Simulation summary

Formula & Symmetry & Method & Result & expt. \\
\hline
CoAs2 & P21/c & r²SCAN & electron density of states mass 1.9 m_e; effective density of conduction states at 300 K 6.4e+19 per cm³; distance to the next conduction band 0.00 eV; hole mass 0.56 m_e; hole density of states mass 0.99 m_e; effective density of valence states at 300 K 2.5e+19 per cm³ & - \\
A-site-ordered perovskite CeCu3Fe4O12 & - & r2SCAN+U & field gradient's asymmetry (Fe) 0.00; field gradient Vzz (O) -6.03 ×10²¹ V/m²; field gradient's asymmetry (O) 0.95; quadrupole coupling size (O) 3.73 MHz; highest NQR line (O) 0.996 MHz & - \\
MnRu3Al2 & Cmmm & r²SCAN & nearest neighbours (Ru–Al) 2.56 Å; nearest neighbours (Mn–Ru) 2.57 Å & - \\
CsMn2F6 & Imma & r2SCAN+U & mean electron effective mass 0.96 electron masses & - \\
ordered Mg0.6Zn0.4 & P42/mnm & r²SCAN & mean Bader charge (Mg) 1.37 e; mean Bader charge (Zn) -2.06 e & - \\
YSc2Ni2 & P4/mbm & r²SCAN & reflectance (450 nm) 56 %; reflectance (550 nm) 54 %; reflectance (633 nm) 59 %; reflectance (650 nm) 59 % & - \\
Pb(XeF2)3(PF6)2 & C2/m & r2SCAN+rVV10 & formation energy -2.0 eV per atom & - \\
C4H14N2O6S2Zn & C2/c & r2SCAN+rVV10 & volume 10 Å³ per atom & volume = 9.91 Å³/atom (296 K, diffraction) \\
MnTaV2O8 & Cmmm & r2SCAN+U & electron mass (along c) 1.2 m_e; electron mass (along a) 3.0 m_e; electron mass (along b) 5.2 m_e & - \\
CaGeBr4 & C2 & r2SCAN+rVV10 & energy above hull 7 meV/atom; cohesive energy 3.46 eV/atom; density 3.86 g/cm³ & - \\
ordered Y2SbTe0.5Se0.5 & P2/m & r2SCAN+rVV10 & states at the Fermi level 0.38 per eV per atom & - \\
Ni4Zn3Ge & I4/mmm & r²SCAN & nearest neighbours (Ni–Ge) 2.47 Å; nearest neighbours (Ni–Zn) 2.47 Å & - \\
RaCeO3 & Imma & r2SCAN shifted to the HSE06 gap & onset of direct absorption at 1 per μm 4.47 eV; theoretical onset above band gap 0.38 eV; onset of direct absorption at 10 per μm 4.64 eV; direct absorption at 589 nm 0.00 per μm; efficiency of an ideal solar cell 0.5 μm thick by direct absorption 0.0 % & - \\
K3Mg20In14 & Pm-3m & r²SCAN & nearest neighbours (Mg–In) 2.94 Å; nearest neighbours (K–Mg) 3.63 Å & - \\
ZnMn11O16 & C222 & r2SCAN+U & magnetisation 0.19 T & - \\
LiCdInF6 & P42nm & r²SCAN & distance to the next valence band 0.00 eV & - \\